PBEsol run on rhombohedral KNaLiP (R3m, #160) finished: compression modulus = 18 GPa
PET-OMAD-S (machine-learned potential) run on zircon-type BiVO₄ finished: compression modulus = 117 GPa; vs experiment: BiVO4 (C2/c): bulk modulus 150 GPa
PBEsol run on TaRu5Si4 (P4/mmm) finished: compression modulus = 277 GPa
PET-MAD-S 1.6 (machine-learned potential) run on BeZn3S3Te (P3m1) finished: compression modulus = 68 GPa
PET-OMat-S (machine-learned potential) run on tetragonal NbRu₂Cu (P4/mmm, #123) finished: compression modulus = 217 GPa
PBEsol run on monoclinic YSc₂In₂N₅ (C2/m, #12) finished: compression modulus = 185 GPa
rVV10 run on trigonal Mo₃S₅Te (P3m1, #156) finished: compression modulus = 51 GPa
PBEsol run on tetragonal Ba₂Pd (I4/mmm, #139) finished: compression modulus = 20 GPa
PBEsol run on tetragonal Ni₄AuIn₃ (P4/mmm, #123) finished: compression modulus = 153 GPa
HSE06 run on trigonal Ni₂Ga₂Pb (P3̄m1, #164) finished: compression modulus = 106 GPa
MACE-MPA-0+D3(BJ) (machine-learned potential) run on monoclinic ordered VI₁.₂₅Br₀.₇₅ (Cm, #8) (remark: not the ground state) finished: compression modulus = 18 GPa
PET-OMAD-S (machine-learned potential) run on B2 RuAl (Pm-3m) finished: compression modulus = 205 GPa; vs experiment: bulk modulus 208 GPa (polycrystal, experimental column of Table 8)
PBEsol run on trigonal BaLaPd₂Ga₂ (P3̄m1, #164) finished: compression modulus = 61 GPa
PBEsol run on MgZn2Se3 (Cm) finished: compression modulus = 58 GPa
PBEsol run on cubic MgHfRuPt (F4̄3m, #216) finished: compression modulus = 180 GPa
r2SCAN run on tetragonal Ta₂Ti₂Ru (I4/mmm, #139) finished: compression modulus = 176 GPa
PET-OMAD-S (machine-learned potential) run on TiSiO4 (Cmmm) finished: compression modulus = 247 GPa
PBEsol run on orthorhombic HfPtSi (Imm2, #44) finished: compression modulus = 198 GPa
HSE06 run on tetragonal MgCuTeF (P4/nmm, #129) finished: compression modulus = 70 GPa
PBEsol run on tetragonal BaGa₂Te₄ (P4/nbm, #125) finished: compression modulus = 24 GPa
SevenNet-l3i5 (machine-learned potential) run on RhInO4 (P21/c) finished: compression modulus = 108 GPa
PET-OMAD-S (machine-learned potential) run on rhombohedral Ti₂AuC (R3m, #160) finished: compression modulus = 159 GPa
PBEsol run on tetragonal TiMoCu (P4/nmm, #129) finished: compression modulus = 188 GPa
HSE06+D3(BJ) run on NbOFBr2 (C2) finished: compression modulus = 17 GPa
PBEsol run on cubic HgInBr (F4̄3m, #216) finished: compression modulus = 21 GPa
GFN1-xTB (tight binding) run on monoclinic InGaAlAs₃ (Cc, #9) finished: compression modulus = 54 GPa
r2SCAN run on hexagonal GdCuO₂ (P6₃/mmc, #194) finished: compression modulus = 123 GPa
rVV10 run on monoclinic Ga₂Se₅ (C2/m, #12) finished: compression modulus = 24 GPa
r2SCAN run on monoclinic KSeO₂Br (P2₁/m, #11) finished: compression modulus = 13 GPa
PET-OMAD-S (machine-learned potential) run on orthorhombic ZrSn₃O₈ (Immm, #71) finished: compression modulus = 188 GPa
SevenNet-l3i5 (machine-learned potential) run on cubic Cs₂AgPbF₆ (Fm3̄m, #225) finished: compression modulus = 46 GPa
PET-OMAD-S (machine-learned potential) run on orthorhombic Hf₂ZrMoSi₂ (Fmm2, #42) finished: compression modulus = 145 GPa